First-principles data

Crystal	Symmetry	System	Theory	Remark	Result	observed
Ti$_3$Se$_2$Te$_4$	P-3m1, No. 164	-	rVV10	without LO-TO splitting	ω$_{max}$(Γ) 269 cm^-1	-
IAtCl2	P-1	-	ωB97X	-	calculated E$_g$ (direct) 5.487 eV	-
Sr$_6$In$_2$O	Fm-3m, No. 225	-1% uniaxial strain along [111]	HSE12s	-	density of states N(E) averaged over approximately E$_F$ ± 0.2 eV 1.042 states/eV per atom; E$_{strain}$ 0.558 meV/atom; applied uniaxial stress (σ > 0 for tension) -0.537 GPa	-
Mn$_5$Ni$_6$Al	Immm, No. 71	-	MACE-MPA-0 (machine-learned potential)	-	lowest optical phonon frequency at Γ (imaginary shown as negative) 73.57 cm^-1	-
FeCo$_3$Au$_3$	Cm, No. 8	-	DFT-PBEsol	-	mean bond length between the Au site and its 12 nearest neighbours 2.742 Å	-
MgGeH$_6$	R-3, No. 148	-	RPA@r2SCAN	doubtful: it includes the strain energy of another functional's geometry	formation energy per atom 0.20 eV/atom	-
Ge$_3$SiC$_4$	P-6m2, No. 187	+1% uniaxial strain along [11-20]	GFN1-xTB (tight binding)	doubtful: it relaxed to a cell whose proportions differ from the given one's by over 8%	m$_e$* 0.57 m₀	-
C$_2$N$_2$Te$_3$	Pnma, No. 62	+3.6% biaxial strain in the (100) plane, other dimensions held	r2SCAN+D3(BJ)	-	avg. NN distance r$_{NN}$ 1.644 Å; minimum distance from Te to its nearest neighbors 2.061 Å; d$_{max}$ from Te to its first coordination shell 2.735 Å	-
Ba$_2$PVN$_4$	P4mm, No. 99	-	SevenNet-l3i5 (machine-learned potential)	without LO-TO splitting	ω$_{max}$(Γ) 738 cm^-1	-
TaVMn	Imma	-	SevenNet-l3i5 (machine-learned potential)	-	incompressibility 210 GPa	-
WZ InAs	-	-0.8% biaxial strain in the (10-10) plane	SCAN+rVV10	-	E$_{strain}$ 2.095 meV/atom; average in-plane stress (tensile positive) -0.880 GPa	-
Zn4HgS2Te3	Cm	-	PBEsol+D3	doubtful: it includes the strain energy of another functional's geometry	formation energy per atom -0.43 eV/atom	-
ZrNbVN$_3$	Imm2, No. 44	-	MACE-MPA-0 (machine-learned potential)	without LO-TO splitting	ω$_{max}$(Γ) 497 cm^-1	-
CuAgSn	R-3m, No. 166	-	PET-OMat-S (machine-learned potential)	-	formation energy per atom 0.06 eV/atom	-
P	Pm-3m, No. 221	-	HSE06+D3(BJ)	-	volume per atom 13.4 A^3/atom	P (Cmce): volume 19.03 Å³/atom (293 K, diffraction)
Cs$_2$LiRhF$_6$	P-3m1, No. 164	+1% uniaxial strain along [11-20]	DFT-HSE06	doubtful	m$_e$* 5.78 m₀	-
Rb$_2$TeBr$_2$Cl$_2$I$_2$	C2/m, No. 12	-	DFT-PBEsol	doubtful	m$_e$* 0.48 m₀	-
CoAg$_2$Cu	P4/mmm, No. 123	-	DFT-r2SCAN	-	volume per atom 14.5 A^3/atom	-
TiSi$_2$C$_3$	Cmc2$_1$, No. 36	-	DFT-r2SCAN	-	volume per atom 11.1 A^3/atom	-
CaBiSe$_2$Br	C2/m, No. 12	-	DFT-HSE06	-	calculated E$_g$ (direct) 2.563 eV	-
Li$_3$BiO$_4$	I-43m, No. 217	on the lattice of Li3NbO4	DD-RSH-CAM	-	calculated energy band gap 4.72 eV	-
Ca$_4$ZnSe$_5$	R-3m, No. 166	-	DFT-PBEsol	-	formation energy per atom -1.68 eV/atom	-
Ca$_2$MgNi$_4$Al$_3$	P-4m2, No. 115	+1.6% uniaxial strain along [001]	DFT-HSE06	-	calculated energy band gap 0.00 eV	-
Y$_3$LuS$_4$Te$_2$	P-1, No. 2	P-1 order with 43% unlike pairs	DFT-r2SCAN	-	volume per atom 29.8 A^3/atom	-